Q: What does HSE06+D3(BJ) give for SOBr2 (P21/c) (at 1 GPa)?
A: The theoretical Eg^dir is 3.429 eV.

Q: What does BLYP+D3 give for delafossite AgInO2 (R-3m) (+3.6% shear strain between [11-20] and [0001])?
A: The theoretical Eg^dir is 1.053 eV.
In experiments on unstrained AgInO2 (3-layer polytype, R-3m), the smallest direct gap is 3.0 eV (powder, diffuse reflectance).

Q: What does PBEsol give for orthorhombic CdAl2O4 (Imma, #74) (+4.5% biaxial strain in the (001) plane, other dimensions held)?
A: The theoretical Eg^dir is 1.520 eV.

Q: What does TASK give for orthorhombic Ba2HgAs2 (Cmc21, #36) (-2.4% biaxial strain in the (001) plane)?
A: The theoretical Eg^dir is 0.763 eV.

Q: What does WC give for monoclinic Ca2AgBiS4 (P2/m, #10)?
A: The theoretical Eg^dir is 1.086 eV.

Task: estimate the HSE06 result for trigonal Ba2PbTe3 (P-3m1, #164) (+2% biaxial strain in the (0001) plane).
Answer: theoretical Eg^dir 2.145 eV, strain-induced change in total energy 4.470 meV atom⁻¹ and average in-plane stress (tensile positive) 0.899 GPa

Task: estimate the HSE06 result for tetragonal Li2YLuS4 (I-4m2, #119).
Answer: theoretical Eg^dir 2.950 eV and 50th-percentile optical transition energy 7.125 eV

Task: estimate the HSE06 result for monoclinic Ag2ZnSnSe2Te2 (C2, #5).
Answer: theoretical Eg^dir 0.541 eV

Task: estimate the HSE06+D3 result for beta-KrF2 (at 1 GPa).
Answer: theoretical Eg^dir 5.389 eV and hole effective mass mh* harmonically averaged over directions 2.043 m_0

Task: estimate the PBEsol result for tetragonal ZnAc2O4 (I4/mmm, #139) (-1% biaxial strain in the (001) plane).
Answer: theoretical Eg^dir 2.835 eV

Task: estimate the evGW@r²SCAN result for tetragonal Ag3PS4 (I-42m, #121) (-3% biaxial strain in the (001) plane, other dimensions held).
Answer: theoretical Eg^dir 2.807 eV
Experiment gives unstrained Ag3PS4 (Pmn21) a band gap of 2.43 eV (powder, diffuse reflectance).

Task: estimate the TASK result for rhombohedral Pb2Cd2S3Se (R3m, #160).
Answer: theoretical Eg^dir 2.051 eV

Task: estimate the LDA result for cubic Mg3ZnS4 (P-43m, #215).
Answer: theoretical Eg^dir 2.893 eV

Q: What does PBEsol give for monoclinic Bi2Te3O10 (C2/c, #15)?
A: The theoretical Eg^dir is 2.395 eV.

Task: estimate the GAM result for rhombohedral Cu2AlGaO4 (R-3m, #166).
Answer: theoretical Eg^dir 1.962 eV

Task: estimate the LDA result for HfW2Se8 (P-3m1).
Answer: theoretical Eg^dir 0.458 eV